Co4Ni3 [I4/mmm] | DFT (r2SCAN) | incompressibility 216 GPa
MgB2GeN4 [I-42m] | PET-MAD-S 1.6 (machine-learned potential) | incompressibility 252 GPa
Ca4Cu8GaGeAs6 [I-42m] | PET-OMAD-S (machine-learned potential) | incompressibility 81 GPa
CoMn2TiO6 [R3] | PET-OMat-S (machine-learned potential) | incompressibility 155 GPa
Mg2CdCl6 [C2/m] | PET-OMat-S+D3(BJ) (machine-learned potential) | incompressibility 23 GPa
α-cristobalite SiO2 [P41212] | rev-vdW-DF2 | incompressibility 23 GPa [experiment: bulk modulus = 16.4 GPa (Hill average of Brillouin-scattering elastic constants)]
Ni2Co4Pd [R3m] | MACE-MPA-0 (machine-learned potential) | incompressibility 196 GPa
Na2UF6 [P321] | DFT-PBEsol | incompressibility 53 GPa
V2MoZrN4 [P-6m2] | DFT-PBEsol | incompressibility 315 GPa
Ni2CuSn4 [R-3m] | DFT-PBEsol | incompressibility 102 GPa
TiWIr6 [P-6m2] | hybrid DFT (HSE06) | incompressibility 370 GPa
BaLaTi2S5 [P4/mmm] | DFT (r2SCAN) | incompressibility 77 GPa
BaCa3S4 [P4/mmm] | SevenNet-l3i5 (machine-learned potential) | incompressibility 49 GPa
Sc2AgGa2 [P4/mbm] | hybrid DFT (HSE06) | incompressibility 86 GPa
Sn3GeSe4 [R3m] | DFT-PBEsol | incompressibility 47 GPa
LaCu3Al2 [P6/mmm] | PET-MAD-S 1.6 (machine-learned potential) | incompressibility 95 GPa